Computed values

Within GGA-PBE, β-diindium triselenide is found to have a DOS near EF (about ±0.2 eV) of 0.060 states/eV per atom.

Within WC, BiSn (I-4m2) is found to have a DOS near EF (about ±0.2 eV) of 0.534 states/eV per atom and an average vF of 10.75 10⁵ m/s.

Within PBE+SOC, ZnPdSrGe2 (I-4m2) is found to have a DOS near EF (about ±0.2 eV) of 0.347 states/eV per atom.

Be2BiBr (P3m1) was studied in PBE+D3(BJ), where its DOS near EF (about ±0.2 eV) equals 0.172 states/eV per atom.

Within GGA-PBEsol, a two-dimensional crystal of vanadium(III) oxide chloride (both in-plane lattice constants changed by +1.2%) is found to have a DOS near EF (about ±0.2 eV) of 0.773 states/eV per atom, a spin polarization around the Fermi energy of 99.80 %, a highest spin magnetic moment among all atomic sites of 1.852 μ_B, an energy relative to the unstrained structure of 2.633 meV/atom and a mean in-plane 2D stress (positive = tensile) of 1.882 N/m.

Within GGA-PBEsol, hcp nickel (P63/mmc) is found to have a DOS near EF (about ±0.2 eV) of 1.953 states/eV per atom, an average vF of 2.033 10⁵ m/s, a spin polarization around the Fermi energy of -83.24 % and a highest spin magnetic moment among all atomic sites of 0.655 μ_B. In experiments on Ni (Fm-3m), the ordered moment is 0.6 μB (for Ni, reduced to saturation at 0 K).

MoTiN2 (R-3m) was studied in GGA-PBEsol, where its DOS near EF (about ±0.2 eV) equals 0.533 states/eV per atom and its average vF equals 5.405 10⁵ m/s.

Within GGA-PBEsol, CuAuHf2Si4 (P-4m2) is found to have a DOS near EF (about ±0.2 eV) of 0.401 states/eV per atom.

Pt5Th (P6/mmm) was studied in optB86b-vdW, where its DOS near EF (about ±0.2 eV) equals 0.760 states/eV per atom.

Within DFT-LDA, CuPt (P3m1) (+2.25% biaxial strain in (0001), no Poisson relaxation) is found to have a DOS near EF (about ±0.2 eV) of 0.594 states/eV per atom, an energy relative to the unstrained structure of 22.40 meV/atom and an average of the two in-plane principal stresses (tension taken as positive) of 11.52 GPa.

PbAg2Ba (R-3m) (-1% axial strain in the [0001] direction) was studied in GGA-PBE, where its DOS near EF (about ±0.2 eV) equals 0.309 states/eV per atom, its average vF equals 6.977 10⁵ m/s and its σ_uniaxial (tensile > 0) equals -0.347 GPa.

Re2NbMo (C2/m) was studied in GGA-PBEsol, where its DOS near EF (about ±0.2 eV) equals 0.740 states/eV per atom and its average vF equals 6.247 10⁵ m/s.

Within GGA-PBE, Ni3Pd3PtFe (P-4m2) (under +0.75% shear between [001] and [100]) is found to have a DOS near EF (about ±0.2 eV) of 1.257 states/eV per atom, a spin polarization around the Fermi energy of -68.13 %, a highest spin magnetic moment among all atomic sites of 3.149 μ_B, an energy relative to the unstrained structure of 0.203 meV/atom and a σ_shear of 0.643 GPa.

Within DFT-LDA, elemental silver (R-3m) (-1.5% axial strain in the [1-100] direction) is found to have a DOS near EF (about ±0.2 eV) of 0.280 states/eV per atom, an average vF of 13.18 10⁵ m/s and a σ_uniaxial (tensile > 0) of -1.948 GPa.

manganese monoxide (P42/mmc) was studied in PBE+U (remark: not the ground state), where its DOS near EF (about ±0.2 eV) equals 0.211 states/eV per atom, its average vF equals 2.885 10⁵ m/s, its spin polarization around the Fermi energy equals 52.65 % and its highest spin magnetic moment among all atomic sites equals 4.559 μ_B. Experiment gives MnO (Fm-3m) an ordered moment of 4.58 μB (for Mn).

FeRu (P4/mmm) was studied in RPBE (remark: doubtful), where its DOS near EF (about ±0.2 eV) equals 1.478 states/eV per atom and its average vF equals 4.126 10⁵ m/s.